Calculated properties

## cubic LaPbAlNbO6 [F-43m, no. 216], +2% biaxial strain in the (111) plane, other dimensions held
vdW-DF-cx results
density of states within about 0.2 eV of the Fermi level: 0.516 states/eV per atom

## cubic ZnCd3O4 [P-43m, no. 215], +2.25% uniaxial strain along [001], other dimensions held
DFT (PBE) results
energy relative to the unstrained cell: 2.565 meV/atom
uniaxial stress, positive in tension: 2.520 GPa

## HgSO4 [F-43m]
MACE-MPA-0+D3(BJ) (machine-learned potential) results
remark: without LO-TO splitting
top optical phonon: 1054 cm⁻¹

## Hf2S3Se [P3m1]
PBE+D3(BJ) results
remark: doubtful
lattice constant c: 11.70 Å

## monoclinic HfV2MoN4 [P2/m, no. 10], -1.6% biaxial strain in the (001) plane
SevenNet-l3i5 (machine-learned potential) results
volume: 9.7 Å³ per atom

## rhombohedral antimony [R-3m, no. 166], -1% biaxial strain in the (0001) plane
r2SCAN meta-GGA results
computed band gap: 0.00 eV
measured: unstrained Sb (amorphous): band gap = 0.1 eV

## orthorhombic barium titanate [Amm2, no. 38]
DFT (PBE) results
remark: doubtful
lowest optical phonon at the zone centre (negative if imaginary): -50.60 cm⁻¹

## rock-salt YSb [Fm-3m], at 1.5 GPa
DFT (PBEsol) results
volume: 28.0 Å³ per atom
measured: YSb (Fm-3m) at ambient pressure: volume = 29.28 Å³/atom (diffraction)

## trigonal InGa3TeSe3 [P3m1, no. 156]
PBE+D3(BJ) results
energy of formation: -0.45 eV per atom

## tetragonal MgTiCo6C2 [P4/mmm, no. 123], +2% uniaxial strain along [100], other dimensions held
DFT (PBEsol) results
computed band gap: 0.00 eV

## C [Fd-3m], +1% biaxial strain in the (110) plane
AIREBO (force field) results
remark: without LO-TO splitting
top optical phonon: 1605 cm⁻¹
measured: unstrained C (diamond, Fd-3m): highest zone-centre phonon = 1332 cm⁻¹ (single crystal, T2g, Raman)

## Ba2LaAg3O7 [Pmmm]
r2SCAN meta-GGA results
volume: 15.8 Å³ per atom

## monoclinic Ge3SiO8 [P2, no. 3], +1% biaxial strain in the (001) plane
PBE0@PBE results
computed band gap: 5.10 eV

## trigonal WRu3N4 [P-3m1, no. 164]
DFT (PBE) results
density of states within about 0.2 eV of the Fermi level: 0.986 states/eV per atom

## trigonal CsRbBr2 [P-3m1, no. 164]
MACE-MPA-0 (machine-learned potential) results
lowest optical phonon at the zone centre (negative if imaginary): 41.79 cm⁻¹

## cubic TiZn3 [Pm-3m, no. 221], on the lattice of VZn3
MACE-MPA-0 (machine-learned potential) results
shear modulus (Hill average): 70.65 GPa
Young's modulus (Hill average): 184.6 GPa
elastic constant C11: 207.6 GPa
elastic constant C12: 134.3 GPa
elastic constant C44: 109.4 GPa
Poisson's ratio (Hill average): 0.306